First-principles data

Q: What does revPBE give for Si2GeC [P-4m2]?
A: The D(E) averaged from about 0.4 eV below to about 0.4 eV above E_F is 0.173 states/eV per atom.

Q: What does DFT-PBEsol give for CoPt3Ni2 [P4/mmm]?
A: The D(E) averaged from about 0.4 eV below to about 0.4 eV above E_F is 1.346 states/eV per atom, the electron spin polarization in an energy window around E_F is -39.50 % and the maximum local spin moment is 1.878 μ_B.

Q: What does DFT-PBEsol give for an Al dopant on a Sn site (site 6 of 7) in Sn7Si5 [P3m1] (dopant: Al, 14.3%)?
A: The D(E) averaged from about 0.4 eV below to about 0.4 eV above E_F is 0.221 states/eV per atom.

Q: What does DFT-PBEsol give for Sr2PtAgAs2 [P-6m2] (remark: doubtful: the average over energy may be far from the value at the Fermi level itself, and can even change the other way)?
A: The D(E) averaged from about 0.4 eV below to about 0.4 eV above E_F is 0.332 states/eV per atom.

Q: What does DFT-PBE give for MoPt2-type WPt2?
A: The D(E) averaged from about 0.4 eV below to about 0.4 eV above E_F is 0.513 states/eV per atom.

Task: estimate the SCAN result for a C dopant on a B site (3-fold site) in Ru2B3 [P63/mmc] (dopant: C, 16.7%).
Answer: D(E) averaged from about 0.4 eV below to about 0.4 eV above E_F 0.443 states/eV per atom

Task: estimate the DFT-r2SCAN result for InB3Sb4 [Pmm2].
Answer: D(E) averaged from about 0.4 eV below to about 0.4 eV above E_F 0.139 states/eV per atom

Task: estimate the RPBE result for a neutral Ti-on-Mn antisite defect in Ti2MnCo [Fm-3m] (32 atoms/cell).
Answer: D(E) averaged from about 0.4 eV below to about 0.4 eV above E_F 0.685 states/eV per atom

Task: estimate the DFT-PBEsol result for CuPt-ordered InAs0.5Sb0.5.
Answer: D(E) averaged from about 0.4 eV below to about 0.4 eV above E_F 0.054 states/eV per atom

Q: What does DFT (LDA) give for LiCa2Ag3 [P-3m1]?
A: The D(E) averaged from about 0.4 eV below to about 0.4 eV above E_F is 0.481 states/eV per atom and the ω_max(Γ) of the simulation cell is 273.0 cm-1.

Q: What does DFT-r2SCAN give for Ti3Ta3Al2C4 [P3m1]?
A: The D(E) averaged from about 0.4 eV below to about 0.4 eV above E_F is 0.331 states/eV per atom.

Task: estimate the DFT-PBEsol result for CoAgCu2Al6 [P3m1].
Answer: D(E) averaged from about 0.4 eV below to about 0.4 eV above E_F 0.224 states/eV per atom

Task: estimate the revPBE result for ZnIn2 [I4/mcm].
Answer: D(E) averaged from about 0.4 eV below to about 0.4 eV above E_F 0.436 states/eV per atom

Task: estimate the DFT-PBEsol result for a Pb dopant on a Sn site (site 3 of 4) in Au3Cu5Sn8 [P2/m] (1 out of 16).
Answer: D(E) averaged from about 0.4 eV below to about 0.4 eV above E_F 0.348 states/eV per atom

Q: What does DFT-PBE give for a Sb dopant on an As site in lautite (CuAsS) (1 out of 8)?
A: The D(E) averaged from about 0.4 eV below to about 0.4 eV above E_F is 0.103 states/eV per atom.

Q: What does DFT-PBE give for a S dopant on a P site in NaMnP [P4/nmm] (dopant: S, 25%)?
A: The D(E) averaged from about 0.4 eV below to about 0.4 eV above E_F is 0.588 states/eV per atom, the electron spin polarization in an energy window around E_F is -6.78 %, the net magnetic moment of the simulation cell (spin only) is 6.468 μ_B and the maximum local spin moment is 1.681 μ_B.

Q: What does DFT-PBEsol give for ZrN [Immm]?
A: The D(E) averaged from about 0.4 eV below to about 0.4 eV above E_F is 0.325 states/eV per atom, the orientationally averaged unscreened plasma frequency is 8.896 eV and the orientation-averaged ρλ product is 6.623 10⁻¹⁶ Ω m².
In experiments on ZrN (Fm-3m), the plasma energy is 7.35 eV (film, 295 K, Drude-Lorentz fit to published optical spectra).

Task: estimate the r2SCAN+rVV10 result for a N dopant on an O site (next to 2 W) in K2ZrWO6 [P4/mmm] (dopant: N, 16.7%) (remark: doubtful).
Answer: D(E) averaged from about 0.4 eV below to about 0.4 eV above E_F 0.371 states/eV per atom

Q: What does DFT-PBE give for Zr2Mo2C3Si [P63mc]?
A: The D(E) averaged from about 0.4 eV below to about 0.4 eV above E_F is 0.374 states/eV per atom.

Q: What does LAK give for Hf3ZrN4 [Pm-3m]?
A: The D(E) averaged from about 0.4 eV below to about 0.4 eV above E_F is 0.303 states/eV per atom.

Task: estimate the DFT (LDA) result for MoVTe4 [Pmma] (remark: doubtful).
Answer: D(E) averaged from about 0.4 eV below to about 0.4 eV above E_F 0.541 states/eV per atom

Task: estimate the DFT-PBE result for Ti5Al2C3 [R-3m].
Answer: D(E) averaged from about 0.4 eV below to about 0.4 eV above E_F 0.340 states/eV per atom

Q: What does DFT-PBE give for a neutral missing Si atom in TiNiSi2 [P4/mmm] (32 atoms/cell)?
A: The D(E) averaged from about 0.4 eV below to about 0.4 eV above E_F is 0.528 states/eV per atom.

Task: estimate the DFT (LDA) result for an Al dopant on a Sn site (site 3 of 3) in CuSn3O4 [P4mm] (dopant: Al, 8.33%).
Answer: D(E) averaged from about 0.4 eV below to about 0.4 eV above E_F 0.127 states/eV per atom